Calculated properties

1. plumbous fluoride (space group No. 71), O incorporated on the F sublattice, under +1.6% of biaxial strain in the (110) plane, 25% O: PBEsol length of lattice vector a 4.165 Å, b lattice parameter 4.234 Å, unit-cell edge length c 5.995 Å, mean distance between the dopant and its 4 nearest neighbours 2.631 Å, relative change in volume per atom 1.410 %
2. β-molybdenum monoboride: PBEsol length of lattice vector a 3.132 Å, b lattice parameter 8.455 Å, unit-cell edge length c 3.068 Å, density 8.727 g/cm³, nearest-neighbor distance averaged over all atoms 2.073 Å, minimum nearest-neighbour distance 1.840 Å; vs experiment: a = 3.142, b = 8.496, c = 3.072 Å (on the paper's own axes), density = 8.4 g/cm³ (β)
3. tetragonal LaOCl (space group P4/nmm): PBE length of lattice vector a 4.129 Å, unit-cell edge length c 6.986 Å, density 5.307 g/cm³, nearest-neighbor distance averaged over all atoms 2.661 Å, La–neighbour distance averaged over the 4 closest atoms 2.394 Å; vs experiment: a = 4.11, c = 6.86 Å (PbFCl type), density = 5.41 g/cm³
4. HfSiC$_2$ (space group No. 156), Ga incorporated on the Si sublattice (site 3 of 3), 1 in 9: PBEsol length of lattice vector a 3.298 Å, unit-cell edge length c 16.64 Å, mean distance between the dopant and its 4 nearest neighbours 2.094 Å, relative change in volume per atom 1.009 %
5. elemental sulfur (space group No. 154), Se substitutional, 1 in 27: PBE length of lattice vector a 5.148 Å, unit-cell edge length c 4.427 Å, mean distance between the dopant and its 2 nearest neighbours 2.231 Å, relative change in volume per atom -0.016 %
6. RuCuAl$_4$ (space group No. 97): PBEsol length of lattice vector a 5.945 Å, unit-cell edge length c 5.117 Å
7. TiWCP (space group No. 187): PBE length of lattice vector a 3.187 Å, unit-cell edge length c 11.42 Å
8. IrNiSi$_4$ (space group No. 12): LDA length of lattice vector a 6.751 Å, b lattice parameter 3.905 Å, unit-cell edge length c 6.762 Å, density 7.170 g/cm³, nearest-neighbor distance averaged over all atoms 2.351 Å, Ir–neighbour distance averaged over the 8 closest atoms 2.425 Å
9. yttrium orthoniobate (space group No. 13): PBEsol length of lattice vector a 5.074 Å, b lattice parameter 5.380 Å, unit-cell edge length c 5.272 Å, density 5.704 g/cm³, nearest-neighbor distance averaged over all atoms 1.958 Å, angle β between the conventional lattice vectors a and c 96.00 °; vs experiment: YNbO4 (C2/c): density = 5.52 g/cm³
10. In$_2$Ga$_4$PAs$_5$ (space group No. 25): PBEsol length of lattice vector a 4.075 Å, b lattice parameter 12.21 Å, unit-cell edge length c 5.768 Å
11. ordered PdGe$_{0.5}$Si$_{0.5}$ (space group No. 31), Ga incorporated on the Ge sublattice, 12.5% Ga: PBE length of lattice vector a 3.440 Å, b lattice parameter 5.827 Å, unit-cell edge length c 6.295 Å, mean distance between the dopant and its 8 nearest neighbours 2.686 Å, relative change in volume per atom -0.245 %
12. NiS$_2$O$_8$ (space group No. 146), Cl incorporated on the O sublattice (site 4 of 8), 1 in 24: PBEsol length of lattice vector a 8.161 Å, unit-cell edge length c 22.31 Å, mean dopant–nearest-neighbour distance 2.016 Å, relative change in volume per atom 5.336 %
13. fluorite-type ScH2 (space group Fm-3m): r2SCAN length of lattice vector a 4.771 Å, density 2.873 g/cm³, nearest-neighbor distance averaged over all atoms 2.066 Å, minimum nearest-neighbour distance 2.066 Å; vs experiment: a = 4.783 Å (fluorite type), density = 2.851 g/cm³ (X-ray)
14. ScBiO$_2$Te (space group No. 42), under -2% of biaxial strain in the (110) plane (on the ordered crystal's own axes): PBEsol length of lattice vector a 5.287 Å, b lattice parameter 5.457 Å, unit-cell edge length c 12.01 Å
15. ordered In$_{0.25}$Ga$_{0.75}$Te (space group No. 156), Si incorporated on the Ga sublattice (site 1 of 6), 16.7% Si: r2SCAN+D3(BJ) length of lattice vector a 4.150 Å, unit-cell edge length c 33.91 Å, mean distance between the dopant and its 4 nearest neighbours 2.567 Å, relative change in volume per atom -0.188 %
16. palladium ditelluride (space group No. 205): r2SCAN length of lattice vector a 6.669 Å, density 8.098 g/cm³, nearest-neighbor distance averaged over all atoms 2.762 Å, minimum nearest-neighbour distance 2.762 Å; vs experiment: PdTe2 (Cd(OH)2 (C6) type, P-3m1): density = 8.3 g/cm³ (single crystal, X-ray density)
17. MoRu (space group No. 187): PBE length of lattice vector a 2.770 Å, unit-cell edge length c 4.447 Å
18. Fe$_2$CoNi (space group No. 123): PBEsol length of lattice vector a 2.875 Å, unit-cell edge length c 5.306 Å
19. zirconium (space group No. 63): PBE length of lattice vector a 3.235 Å, b lattice parameter 5.600 Å, unit-cell edge length c 5.167 Å, density 6.473 g/cm³, nearest-neighbor distance averaged over all atoms 3.184 Å, Zr–neighbour distance averaged over the 12 closest atoms 3.211 Å; vs experiment: Zr (P63/mmc): density = 6.51 g/cm³
20. Pd5AuAl9 (space group P31m), middle pair: r2SCAN length of lattice vector a 7.331 Å, unit-cell edge length c 10.38 Å, shortest Au–Au distance 4.233 Å
21. In$_5$SiGa$_2$Te$_2$Se$_6$ (space group No. 156), close pair: r2SCAN+D3(BJ) length of lattice vector a 7.937 Å, unit-cell edge length c 17.16 Å, shortest Si–Si distance 3.147 Å
22. In$_5$AlSb$_6$ (space group No. 25): PBEsol length of lattice vector a 4.564 Å, b lattice parameter 13.72 Å, unit-cell edge length c 6.452 Å
23. ordered W$_{0.5}$Mo$_{0.5}$N (space group No. 25), C incorporated on the N sublattice (next to 2 Mo and 4 W), 1 in 16: PBEsol length of lattice vector a 2.850 Å, b lattice parameter 2.844 Å, unit-cell edge length c 4.949 Å, mean distance between the dopant and its 6 nearest neighbours 2.177 Å, relative change in volume per atom 0.081 %
24. MgCdS2 (space group R3m), Se substituting for S (next to 3 Cd and 1 Mg), 1 in 14: PBE length of lattice vector a 4.125 Å, unit-cell edge length c 20.18 Å, mean distance between the dopant and its 4 nearest neighbours 2.624 Å, relative change in volume per atom 1.012 %